We ran DFT-PBEsol on cubic ScCd intermetallic in Pm3̄m (on the lattice of AgCd) and found that its near-Fermi-level density of states (DOS, window half-width ≈ 0.2 eV) is 1.102 states/eV per atom, its mean Fermi velocity ⟨v_F⟩ is 3.108 10⁵ m/s, its polycrystalline shear modulus in the Voigt-Reuss-Hill approximation is 48.58 GPa, its polycrystalline Young's modulus (Hill) is 131.1 GPa, its c11 is 166.8 GPa and its c12 is 133.6 GPa. We ran DFT-r2SCAN on trigonal HfZrCAs in P3m1 and found that its near-Fermi-level density of states (DOS, window half-width ≈ 0.2 eV) is 0.567 states/eV per atom, its mean Fermi velocity ⟨v_F⟩ is 3.274 10⁵ m/s, its direction-averaged ω_p is 3.471 eV, its basal-plane Drude plasma energy ħω_p is 3.845 eV, its bare c-axis plasma frequency ω_p,c is 2.563 eV and its direction-averaged resistivity scaling figure of merit (ρ_0λ) is 15.13 10⁻¹⁶ Ω m². We ran DFT (LDA) on cubic ordered Ca₀.₂₅Ba₀.₇₅ in Pm3̄m and found that its near-Fermi-level density of states (DOS, window half-width ≈ 0.2 eV) is 1.942 states/eV per atom. When BaZn in Pm-3m is calculated with DFT-PBEsol, the near-Fermi-level density of states (DOS, window half-width ≈ 0.2 eV) is 0.750 states/eV per atom, the mean Fermi velocity ⟨v_F⟩ is 6.300 10⁵ m/s, the polycrystalline shear modulus in the Voigt-Reuss-Hill approximation is 18.65 GPa, the polycrystalline Young's modulus (Hill) is 44.77 GPa, the c11 is 44.91 GPa and the c12 is 14.86 GPa. We ran DFT-PBE on B2 CoAl in Pm-3m (-1.6% biaxial strain in the (001) plane) and found that its near-Fermi-level density of states (DOS, window half-width ≈ 0.2 eV) is 0.445 states/eV per atom, its mean Fermi velocity ⟨v_F⟩ is 3.171 10⁵ m/s, its direction-averaged ω_p is 4.034 eV, its basal-plane Drude plasma energy ħω_p is 3.859 eV, its bare c-axis plasma frequency ω_p,c is 4.364 eV and its direction-averaged resistivity scaling figure of merit (ρ_0λ) is 14.72 10⁻¹⁶ Ω m². We ran DFT-PBEsol on TiTaC2 in P4/mmm (on the lattice of ZrTaC2) and found that its near-Fermi-level density of states (DOS, window half-width ≈ 0.2 eV) is 0.332 states/eV per atom, its mean Fermi velocity ⟨v_F⟩ is 6.309 10⁵ m/s, its direction-averaged ω_p is 5.817 eV, its basal-plane Drude plasma energy ħω_p is 5.809 eV, its bare c-axis plasma frequency ω_p,c is 5.832 eV and its direction-averaged resistivity scaling figure of merit (ρ_0λ) is 10.07 10⁻¹⁶ Ω m². We ran DFT-PBEsol on rock-salt yttrium antimonide in Fm3̄m (on the lattice of LaSb) and found that its near-Fermi-level density of states (DOS, window half-width ≈ 0.2 eV) is 0.142 states/eV per atom. We ran DFT-PBE on bcc tantalum and found that its near-Fermi-level density of states (DOS, window half-width ≈ 0.2 eV) is 1.341 states/eV per atom, its mean Fermi velocity ⟨v_F⟩ is 5.917 10⁵ m/s, its direction-averaged ω_p is 8.760 eV and its direction-averaged resistivity scaling figure of merit (ρ_0λ) is 4.288 10⁻¹⁶ Ω m². Experimentally, it has a plasma energy of 7.2 eV (295 K, Drude fit). When V2CN in P-6m2 is calculated with DFT-r2SCAN, the near-Fermi-level density of states (DOS, window half-width ≈ 0.2 eV) is 0.548 states/eV per atom, the mean Fermi velocity ⟨v_F⟩ is 4.199 10⁵ m/s, the direction-averaged ω_p is 5.212 eV, the basal-plane Drude plasma energy ħω_p is 3.824 eV, the bare c-axis plasma frequency ω_p,c is 7.229 eV and the direction-averaged resistivity scaling figure of merit (ρ_0λ) is 7.986 10⁻¹⁶ Ω m². When NiAs-type PtSb in P6₃/mmc is calculated with DFT-PBE, the near-Fermi-level density of states (DOS, window half-width ≈ 0.2 eV) is 0.483 states/eV per atom and the mean Fermi velocity ⟨v_F⟩ is 7.363 10⁵ m/s. We ran DFT-r2SCAN on AlB2-type scandium diboride in P6/mmm (at 5 GPa) and found that its near-Fermi-level density of states (DOS, window half-width ≈ 0.2 eV) is 0.276 states/eV per atom and its mean Fermi velocity ⟨v_F⟩ is 6.388 10⁵ m/s. When PdTe2 in P-3m1 (at 1 GPa) is calculated with WC+SOC, the near-Fermi-level density of states (DOS, window half-width ≈ 0.2 eV) is 0.494 states/eV per atom and the mean Fermi velocity ⟨v_F⟩ is 6.476 10⁵ m/s. When trigonal AgPt intermetallic in P3̄m1 is calculated with DFT-PBE (remark: doubtful), the near-Fermi-level density of states (DOS, window half-width ≈ 0.2 eV) is 0.633 states/eV per atom and the mean Fermi velocity ⟨v_F⟩ is 5.719 10⁵ m/s. When L21 HfPd₂Ga (on the lattice of HfPd2Al) is calculated with DFT-r2SCAN, the near-Fermi-level density of states (DOS, window half-width ≈ 0.2 eV) is 0.536 states/eV per atom and the mean Fermi velocity ⟨v_F⟩ is 4.695 10⁵ m/s. We ran DFT-PBE on hexagonal titanium niobium nitride TiNb₂N₃ in P6̄m2 and found that its near-Fermi-level density of states (DOS, window half-width ≈ 0.2 eV) is 0.414 states/eV per atom. We ran DFT-PBE on AlB2-type magnesium diboride and found that its near-Fermi-level density of states (DOS, window half-width ≈ 0.2 eV) is 0.235 states/eV per atom, its mean Fermi velocity ⟨v_F⟩ is 8.349 10⁵ m/s, its direction-averaged ω_p is 7.033 eV, its basal-plane Drude plasma energy ħω_p is 7.160 eV, its bare c-axis plasma frequency ω_p,c is 6.771 eV and its direction-averaged resistivity scaling figure of merit (ρ_0λ) is 9.109 10⁻¹⁶ Ω m². When it is measured, the plasma energy is 6.3 eV (roughly, along c, from the spectral weight below 1.7 eV, at room temperature, by ellipsometry and reflectivity, on a single crystal) and the plasma energy is 6.3 eV (in the basal plane, 295 K, ellipsometry and reflectivity). When NiAs-type nickel antimonide (at 20 GPa) is calculated with DFT-r2SCAN, the near-Fermi-level density of states (DOS, window half-width ≈ 0.2 eV) is 0.346 states/eV per atom, the mean Fermi velocity ⟨v_F⟩ is 7.905 10⁵ m/s, the direction-averaged ω_p is 6.961 eV, the basal-plane Drude plasma energy ħω_p is 7.162 eV, the bare c-axis plasma frequency ω_p,c is 6.541 eV and the direction-averaged resistivity scaling figure of merit (ρ_0λ) is 9.928 10⁻¹⁶ Ω m². When cubic ordered Ti₀.₅Zr₀.₅Ni in Fm3̄m (on the lattice of TiNi2Al) is calculated with DFT-PBEsol, the near-Fermi-level density of states (DOS, window half-width ≈ 0.2 eV) is 1.143 states/eV per atom, the mean Fermi velocity ⟨v_F⟩ is 3.576 10⁵ m/s and the largest local spin magnetic moment μ_spin is 0.000 μ_B. When hexagonal CaHg₂ intermetallic in P6/mmm is calculated with DFT (LDA), the near-Fermi-level density of states (DOS, window half-width ≈ 0.2 eV) is 0.471 states/eV per atom and the mean Fermi velocity ⟨v_F⟩ is 5.990 10⁵ m/s. We ran DFT-r2SCAN on β-brass (CuZn) and found that its near-Fermi-level density of states (DOS, window half-width ≈ 0.2 eV) is 0.235 states/eV per atom, its mean Fermi velocity ⟨v_F⟩ is 13.40 10⁵ m/s, its polycrystalline shear modulus in the Voigt-Reuss-Hill approximation is 41.04 GPa, its polycrystalline Young's modulus (Hill) is 111.7 GPa, its c11 is 145.3 GPa and its c12 is 127.9 GPa. In the lab, it shows a shear modulus of 36.9 GPa (298 K, Hill average of single-crystal elastic constants, ultrasonic), a C11 of 129 GPa (B2, single crystal, 298 K) and a C12 of 109.7 GPa (single crystal). In the lab, CuZn (bcc) shows a Young's modulus of 98.067 GPa (polycrystal). We ran DFT (LDA) on tetragonal vanadium niobium carbide VNbC in I4̄m2 (on the lattice of VMoC) and found that its near-Fermi-level density of states (DOS, window half-width ≈ 0.2 eV) is 0.834 states/eV per atom. When HfCu2In in Fm-3m is calculated with LDA (VWN), the near-Fermi-level density of states (DOS, window half-width ≈ 0.2 eV) is 0.321 states/eV per atom and the mean Fermi velocity ⟨v_F⟩ is 7.355 10⁵ m/s. When hcp Ru in P63/mmc (at 3 GPa) is calculated with DFT-PBEsol, the near-Fermi-level density of states (DOS, window half-width ≈ 0.2 eV) is 0.755 states/eV per atom, the mean Fermi velocity ⟨v_F⟩ is 7.079 10⁵ m/s, the polycrystalline shear modulus in the Voigt-Reuss-Hill approximation is 220.6 GPa, the polycrystalline Young's modulus (Hill) is 550.9 GPa, the c11 is 651.2 GPa and the c12 is 220.9 GPa. In the lab, Ru (P63/mmc) at ambient pressure shows a Young's modulus of 431.49 GPa (polycrystal, 298 K). In the lab, Ru (hcp, P63/mmc) at ambient pressure shows a shear modulus of 173 GPa (298 K, annealed), a C11 of 562.6 GPa (single crystal, 298 K) and a C12 of 187.8 GPa (single crystal, 298 K). We ran DFT-r2SCAN on tetragonal strontium rhodium phosphide SrRh₂P₂ in I4/mmm and found that its near-Fermi-level density of states (DOS, window half-width ≈ 0.2 eV) is 0.566 states/eV per atom.